Calculated properties

1. SrZnIn in P63/mmc: r2SCAN meta-GGA density 5.42 g cm⁻³, decomposition energy (negative if stable) 29 meV atom⁻¹, E_coh per atom 2.31 eV/atom, electronic DOS g(EF) 0.49 per eV per atom
2. Ta2CS2 in P63/mmc: r2SCAN+rVV10 density 8.80 g cm⁻³, decomposition energy (negative if stable) 252 meV atom⁻¹, E_coh per atom 6.89 eV/atom, electronic DOS g(EF) 0.22 per eV per atom
3. Li2MgGeO4 in P2/c: HSE06 hybrid DFT calculated minimum direct band gap 5.83 eV [experiment: Li2MgGeO4 (orthorhombic Pmn2_1, Pmn21): band gap 5.47 eV (powder, 300 K, diffuse reflectance spectroscopy)]
4. Zn2Al3Sb3Te2 in C2: r2SCAN+rVV10 cell volume per atom 28.8 A^3/atom
5. TlCu3Te3 in Immm: PBEsol, at 300 K with vibrations V(300 K) from PBEsol including phonons 25.05 A^3/atom
6. CsSb2Br7 in I4/mmm: r2SCAN+rVV10, averaged at 300 K average hole effective mass 0.10 m0
7. KAuTe in Pmma, temperature: 600, doping: 20: r2SCAN meta-GGA electron m*_cond at n = 10²⁰ cm⁻³ and 600 K 0.42 m0, Nv*K* for electrons (n = 10²⁰ cm⁻³, T = 600 K) 1.6, best-axis power factor S²σ at optimal electron doping at 600 K for a relaxation time of 10 fs 26.4 μW/(cm K²), hole m*_cond at p = 10²⁰ cm⁻³ and 600 K 0.48 m0, p-type Fermi surface complexity factor Nv*K* at 10²⁰ cm⁻³ and 600 K 4.9, best-axis power factor S²σ at optimal hole doping at 600 K for a relaxation time of 10 fs 82.7 μW/(cm K²)
8. CuBe in Cmcm: anisotropic Eliashberg theory in PBEsol superconducting transition temperature from anisotropic Eliashberg theory 0.0 K
9. Hf2InB2 in P-6m2: r2SCAN+rVV10 formation energy per atom -0.80 eV/atom
10. Ca2BeI4Br2 in Cm: r2SCAN+rVV10 cell volume per atom 35.0 A^3/atom
11. GeSiCl4 in Amm2: the Bethe-Salpeter equation (on r2SCAN's bands) BSE binding energy of the lowest singlet exciton 1.022 eV, energy of the first bright exciton relative to the lowest singlet exciton 0.000 meV, total oscillator strength of the lowest bright exciton 2.45 per nm³, lowest bright exciton oscillator strength for optimally polarised light 7.4 per nm³, exciton singlet–triplet splitting 170.8 meV
12. TiMo2Sn in I4/mmm: r2SCAN meta-GGA net spin moment 0.00 μ_B/atom
13. PdSCl2 in P-1: r2SCAN+rVV10, averaged at 300 K average hole effective mass 3.43 m0
14. Pb2Os(CN)6 in P-3: r2SCAN+rVV10 cell volume per atom 16.6 A^3/atom
15. LiHgZn in Pnma: r2SCAN meta-GGA energy width of the hyperbolic regime 0.00 eV, C* (CIE L*C*h) 7, L* 85, a* (+ red, − green) 7, b* component in CIE L*a*b* color space 1, plasma energy (minimum over polarisation directions) 5.65 eV
16. ScCuSi in P63mc: isotropic Eliashberg theory in PBEsol isotropic Migdal–Eliashberg critical temperature 0.0 K
17. CsNbO3 in C2/m: r2SCAN meta-GGA highest zone-centre vibrational wavenumber excluding the longitudinal-optical (LO) shift 833 cm-1, Raman shift of the strongest line from 120 to 400 cm⁻¹ 242 cm-1, Raman scattering efficiency of the strongest peak in the 120–400 cm⁻¹ range 138.8 10⁻⁹ per cm and steradian, Raman efficiency summed over all non-longitudinal modes between 120 and 400 cm⁻¹ 498.4 10⁻⁹ per cm and steradian, area of the dominant Raman band in the 120–400 cm⁻¹ window normalised to the whole-spectrum area 12 %
18. Sc4NCl6 in Pbam: r2SCAN+rVV10 formation energy per atom -2.31 eV/atom
19. CdNiO2 in Fd-3m: r2SCAN+U density 7.66 g cm⁻³, decomposition energy (negative if stable) 68 meV atom⁻¹
20. Mg2IrH2 in I4/mmm: r2SCAN meta-GGA net spin moment 0.00 μ_B/atom
21. LiBF4 in I41/amd: r2SCAN meta-GGA ε∞ 1.89, minimum optical vibrational frequency 62 cm-1, highest optical phonon frequency for q → 0 including the nonanalytic term 1215 cm-1, inverse effective dielectric constant (1/ε∞ − 1/ε_0) 0.473
22. Rb2PtICl3 in Amm2: r2SCAN+rVV10 density 4.25 g cm⁻³, decomposition energy (negative if stable) 38 meV atom⁻¹, E_coh per atom 3.33 eV/atom
23. Pt3Tl2Pb in P6/mmm: r2SCAN+rVV10 free-carrier plasma frequency along the direction where it is highest 7.69 eV, plasma frequency anisotropy (ωp,max − ωp,min) 3.73 eV
24. LiLaSn2 in Cmcm: r2SCAN meta-GGA cell volume per atom 25.4 A^3/atom